HSE06@PBE run on Se (space group P3121), +1.5% uniaxial strain along [0001], other dimensions held (remark: doubtful: the k-points may have missed a band edge, or a crossing of bands) finished: calculated smallest direct gap = 0.966 eV; vs measured: unstrained Se (P3221): smallest direct gap = 1.95 eV (at an unstated temperature)
DFT-PBE run on Ba₂SnTiO₆ (space group P4/mmm), Pmmm prior to relaxation finished: energy of formation = -2.6 eV/atom
DFT-PBEsol run on Cd₂Zn₆S₇Se (space group P3m1), (0001) in-plane biaxial strain of -0.8% (remark: doubtful) finished: strain normal to the (0001) plane = 0.574 %
DFT (LDA) run on zinc-blende Si₀.₅Ge₀.₅ finished: volume = 21 Å³/atom
DFT-PBEsol run on ZrSnSe₄, nanosheet, both in-plane lattice constants changed by +2.4% (remark: without LO-TO splitting) finished: top optical phonon = 232 cm-1
DFT-r2SCAN run on CoZnV₄O₈ (space group I4̄) finished: largest spin moment on one atom = 2.560 μB
DFT-PBEsol run on NbPtSi (space group F-43m) finished: density of states within about 0.2 eV of the Fermi level = 1.311 states/eV per atom, mean Fermi velocity = 2.332 10⁵ m/s, shear modulus (Hill average) = 31.71 GPa, Young's modulus (Hill average) = 90.20 GPa, elastic constant C11 = 223.7 GPa, elastic constant C12 = 178.6 GPa
DFT-PBEsol run on NaCl-type strontium oxide finished: calculated smallest direct gap = 3.236 eV; vs measured: smallest direct gap = 5.79 eV (NaCl structure, 2 K, at X)
DFT-r2SCAN run on Ba₂PdO₃ (space group Immm), (001) in-plane biaxial strain of +3% finished: calculated band gap = 0.2 eV
PET-OMat-S (machine-learned potential) run on Cd3HgSe4 (space group R-3m) finished: energy of formation = -0.4 eV/atom
PBE+D3(BJ) run on ordered Mo₀.₅W₀.₅S₂ (space group P6̄m2), (0001) in-plane biaxial strain of -1% finished: energy relative to the unstrained cell = 3.233 meV/atom, mean in-plane stress, positive in tension = -3.032 GPa
GFN1-xTB (tight binding) run on ordered AlP₀.₅As₀.₅ (space group Ima2) finished: bulk modulus = 69 GPa